DFT results

r2SCAN+rVV10 predicts that the BiSbTeSe₂(011̄8) surface (R3m, no. 160) has a specific surface energy of 0.4 J/m2.
hybrid DFT (HSE06) predicts that CsLiBa₂La₄NF₁₅ (Cmmm, no. 65) has a theoretical band gap of 4.8 eV.
r2SCAN+rVV10 gives zincblende gallium antimonide (F4̄3m, no. 216) a cell volume per atom of 28 A^3/atom.
DFT (r2SCAN) gives Hf₃SnO₂(AsO₄)₄ (Cm, no. 8) a crystal density of 5.73 g/cm3, an E_compound − E_competing phases of 8 meV/atom and a crystal binding energy relative to isolated atoms of 5.50 eV/atom.
DFT (r2SCAN) predicts that Hf₃Al₃C (hafnium aluminum carbide) (Fd3̄m, no. 227) has a shear modulus μ of 90 GPa and a Young modulus of 224 GPa.
DFT (r2SCAN) predicts that the (112̄0) surface of Ru-Al compound Ru₃Al (P6₃/mmc, no. 194) has an E_vac − EF of 4.4 eV.
the study of adsorption in HSE06+D4 (starting from r2SCAN+rVV10's structures) gives the (001) surface of AgCuReCl₆ (silver copper rhenium chloride) (P2₁, no. 4) (slab: large) a H₂O adsorption energy (HSE06+D4) of -0.50 eV.
DFT (r2SCAN) gives the (110) surface of Ta-Co-Rh-Ir compound Ta₄Co₆Rh₅Ir (I4̄m2, no. 119) a specific surface energy of 2.7 J/m2.
DFT (r2SCAN) gives Cu7Si6O18 (R3) (remark: the magnetic order is undecided) a max. atomic moment of 0.61 μ_B, a saturation magnetic polarisation Js of 0.12 T, an absolute value of the spin polarization at EF of 100 % and an energy of the lowest non-ferromagnetic order relative to the ferromagnetic state of 1 meV per magnetic atom.
r2SCAN+rVV10 predicts that TaNi₂Te₂ (tantalum nickel telluride) (Pnma, no. 62) has an E_exfol of 22.7 meV/Å².
hybrid DFT (HSE06) gives Ba₉Sc₂Hf₆O₂₃F₂ (I4/mmm, no. 139) a theoretical band gap of 5.1 eV.
DFT (r2SCAN) predicts that W₂ReSi₆ (tungsten rhenium silicide) (Fmmm, no. 69) has a net magnetic moment μ of 0.0 μB/atom.
DFT (r2SCAN) predicts that FeNiAs₄ (iron nickel arsenide) (P2/m, no. 10) has a max. atomic moment of 0.98 μ_B, a saturation magnetic polarisation Js of 0.00 T, an absolute value of the spin polarization at EF of 0.00 % and an energy of the lowest non-ferromagnetic order relative to the ferromagnetic state of -6 meV per magnetic atom.
hybrid DFT (HSE06) gives B₃As₂O₆F₃ (R3̄c, no. 167) a theoretical smallest direct gap of 6.59 eV, a theoretical Eg (with SOC) of 6.57 eV, a crystal density of 2.36 g/cm3 and an E_compound − E_competing phases of 41 meV/atom.
DFT (r2SCAN) predicts that the dilute limit of O doping in TaWN (tantalum tungsten nitride) (P4/nmm, no. 129) has an E_sol(O_N) of -3.08 eV, a solution energy of O on the N site at saturation of 1.07 eV and a misfit volume of substitutional oxygen on the nitrogen sublattice of 0.8 Å3.
PBE0 predicts that beta-magnesium sulphate has a theoretical smallest direct gap of 8.62 eV, a crystal density of 2.90 g/cm3 and an E_compound − E_competing phases of -63 meV/atom. Experiment gives MgSO4 (orthorhombic, Cmcm) a density of 2.96 g/cm³.
DFT (r2SCAN) gives interstitial H in LaAgAl3 (I4mm) a H–host binding energy for a single guest atom of -0.20 eV, a volume occupied by a single inserted H atom of 1.8 Å3 and a M_tot(host cell + one H atom) − M_tot(host cell) of 0.00 μ_B.
DFT (r2SCAN) predicts that barium hexafluorostannate (R3̄, no. 148) has a crystal density of 5.26 g/cm3, an E_compound − E_competing phases of -105 meV/atom and a crystal binding energy relative to isolated atoms of 4.69 eV/atom.
DFT (PBEsol) gives ZnReSiO2N2 (Cm) a shear modulus μ of 123 GPa and a Young modulus of 319 GPa.
r2SCAN+rVV10 gives CaSnTeO6 (P-31c) a formation enthalpy of -2.0 eV/atom.
r2SCAN+rVV10, with faces that a learned potential relaxed and DFT didn't gives Ca₄Bi₄WO₁₃ (calcium bismuth tungsten oxide) (P4/m, no. 83) a formation energy of a 5 nm nanoparticle from MLIP-relaxed slabs (no DFT relaxation) of -2.140 eV/atom.
DFT (r2SCAN) predicts that NaTh₂N₃ (sodium thorium nitride) (P6₃/mmc, no. 194) has a crystal density of 8.25 g/cm3, an E_compound − E_competing phases of 71 meV/atom and a crystal binding energy relative to isolated atoms of 5.99 eV/atom.
DFT (r2SCAN) predicts that ThMgCu4 (F-43m) has a formation enthalpy of -0.1 eV/atom.
DFT (r2SCAN) gives rhombohedral boron nitride a cell volume per atom of 9 A^3/atom. In experiments on BN (F-43m), the volume is 5.91 Å³/atom (diffraction).
r2SCAN+U predicts that Ba8Cu3(HAsO4)(AsO4)6(SO4) (P1) has a crystal density of 4.37 g/cm3 and an E_compound − E_competing phases of 33 meV/atom.
DFT (r2SCAN) gives LaBe₂PN₄ (P3₁21, no. 152) a shear modulus μ of 110 GPa and a Young modulus of 276 GPa.
r2SCAN+rVV10 predicts that Cs₂Hf₂O₅ (cesium hafnium oxide) (C2/m, no. 12) has a shear modulus μ of 27 GPa and a Young modulus of 72 GPa.
DFT (r2SCAN) predicts that the (001) surface of Hf-Ni compound HfNi (Pmma, no. 51) (no spin) has an E_vac − EF of 3.9 eV.
DFT (r2SCAN) gives Si₄B₄O₇N₄H₂ (C2, no. 5) a r2SCAN electronic dielectric constant of 2.65.
hybrid DFT (HSE06) gives BaLa2O4 (R3m) a theoretical smallest direct gap of 4.41 eV, a theoretical Eg (with SOC) of 4.39 eV, a crystal density of 5.57 g/cm3 and an E_compound − E_competing phases of 48 meV/atom.
an estimate of Ce³⁺'s light (r2SCAN+U ΔSCF and a learned potential's force constants, scaled to measurement) gives monticellite (calcium magnesium orthosilicate) an estimated Ce³⁺ 5d→4f emission energy of 3.10 eV.
r2SCAN+rVV10 predicts that Ac4SbSi2O8Br (P21/m) has a cell volume per atom of 18 A^3/atom.